Computed values

C16H15NO2S (P-1) by r2SCAN+rVV10 -> electrons per atom (filled shells, N 2p) 3.6, band centre from the valence band top (filled shells, N 2p) -3.44 eV, electrons per atom (filled shells, S 3p) 3.5, band centre from the valence band top (filled shells, S 3p) -3.35 eV
Sc3CSeF (P21/m) by r2SCAN -> volume 16.2 Å³ per atom
Sr4RhTi3O12 (C2/m, no. 12) by r2SCAN -> states at the Fermi level per eV per atom of its element (Sr 4d) 0.033, states at the Fermi level per eV per atom of its element (Rh 4d) 2.74, states at the Fermi level per eV per atom of its element (Ti 3d) 0.057, states at the Fermi level per eV per atom of its element (O 2p) 0.19
TiCu9 (C2/m, no. 12) by r2SCAN -> mean Bader charge (Ti) 1.40 e, mean Bader charge (Cu) -0.16 e
La2MnRh2 (Immm, no. 71) by r2SCAN -> states at the Fermi level per eV per atom of its element (La 5d) 0.87, states at the Fermi level per eV per atom of its element (La 4f) 0.078, states at the Fermi level per eV per atom of its element (Mn 3d) 0.43, states at the Fermi level per eV per atom of its element (Rh 4d) 0.26
SrMn4P2 (Cmmm, no. 65) by r2SCAN -> formation energy -0.62 eV per atom
Ba3SrPt3 (R-3, no. 148) by r2SCAN -> mean Bader basin volume (Ba) 32.3 Å³, mean Bader basin volume (Sr) 20.9 Å³, mean Bader basin volume (Pt) 40.2 Å³
Ti6Pd5Au (Immm) by r2SCAN -> mean Bader charge (Ti) 1.26 e, mean Bader charge (Pd) -1.21 e, mean Bader charge (Au) -1.47 e
YGaI (P-3m1, no. 164) by r2SCAN+rVV10 -> mean Bader charge (Y) 1.71 e, mean Bader charge (Ga) -0.99 e, mean Bader charge (I) -0.72 e
YNiRhSn (F-43m) by r2SCAN -> mean Bader charge (Y) 1.61 e, mean Bader charge (Ni) -0.48 e, mean Bader charge (Rh) -1.14 e, mean Bader charge (Sn) 0.01 e
Rb2PmHoS4 (P2/m, no. 10) by HSE06 (remark: 4f levels left out) -> computed band gap 3.14 eV
RbNaCeO3 (P2_1/m, no. 11) by r2SCAN -> nearest neighbours (Ce–O) 2.13 Å, nearest neighbours (Na–O) 2.31 Å, nearest neighbours (Rb–O) 2.74 Å
CrSbSe3 (P2_1/m, no. 11) by HSE06 -> computed least direct gap 0.63 eV, computed band gap with spin-orbit coupling 0.40 eV; vs lab value: CrSbSe3 (Pnma): band gap = 0.7 eV (polycrystal, resistivity against temperature)
RbKTcF6 (P-31c) by r2SCAN -> electrons per atom (filled shells, Rb 4p) 6.0, band centre from the valence band top (filled shells, Rb 4p) -9.10 eV, electrons per atom (filled shells, K 3p) 6.0, band centre from the valence band top (filled shells, K 3p) -12.13 eV, electrons per atom (filled shells, Tc 4d) 4.5, band centre from the valence band top (filled shells, Tc 4d) -3.26 eV
YIr4In (F-43m, no. 216) by r2SCAN -> unscreened plasma energy of free electrons 3.41 eV, lowest plasmon 14.78 eV, plasmonic quality −ε1/ε2 at 633 nm 0.18, sunlight absorbed by an opaque piece 35 %, daylight through a 10 nm film 14 %, mean interband ε2 from 800 to 2500 nm 57
Rh2Pt8Zn (C2/m, no. 12) by r2SCAN -> states at the Fermi level per eV per atom of its element (Rh 4d) 1.94, states at the Fermi level per eV per atom of its element (Pt 5d) 1.14, states at the Fermi level per eV per atom of its element (Zn 3d) 0.013
BaCa4Ge3 (P4/mmm, no. 123) by r2SCAN -> electrons per atom (filled shells, Ba 5p) 6.0, band centre from the Fermi level (filled shells, Ba 5p) -14.09 eV, electrons per atom (filled shells, Ge 4s) 1.6, band centre from the Fermi level (filled shells, Ge 4s) -7.88 eV, electrons per atom (filled shells, Ge 4p) 4.2, band centre from the Fermi level (filled shells, Ge 4p) -1.59 eV
RbKSbF5 (Cmcm, no. 63) by r2SCAN+rVV10 -> elastic constant (C44) 11.3 GPa, elastic constant (C55) 28.1 GPa, elastic constant (C66) 12.6 GPa
BiMn3(BO3)4 (C2, no. 5) by r2SCAN+U -> nearest neighbours (B–O) 1.36 Å, nearest neighbours (Mn–O) 1.90 Å, nearest neighbours (Bi–O) 2.32 Å
Ca2PtAl3 (R-3m, no. 166) by r2SCAN -> shear modulus 55.9 GPa, Young's modulus 137 GPa, Poisson ratio 0.22, density 5.00 g/cm³, hydrostatic bulk modulus 82.7 GPa, universal anisotropy index 0.07
CeIBr3 (C2/m, no. 12) by r2SCAN+rVV10 shifted to the HSE06 gap -> computed onset above band gap 0.01 eV, onset of direct absorption at 10 per μm 1.74 eV, direct absorption at 589 nm 30 per μm, efficiency of an ideal solar cell 0.5 μm thick by direct absorption 29.3 %
TaBSe (R-3m, no. 166) by r2SCAN+rVV10 -> interband ε2 (3 eV) 14, interband ε2 (5 eV) 13
Na2PbCeBr8 (P2/m, no. 10) by r2SCAN+rVV10 -> field gradient Vzz (Na) 0.58 ×10²¹ V/m², field gradient's asymmetry (Na) 0.18, quadrupole coupling size (Na) 1.46 MHz, highest NQR line (Na) 0.734 MHz, field gradient Vzz (Pb) -31.3 ×10²¹ V/m², field gradient's asymmetry (Pb) 0.23
Ba8Bi3Sb2 (Cmmm, no. 65) by r2SCAN+rVV10 -> states at Fermi level with spin-orbit coupling 0.23 per eV per atom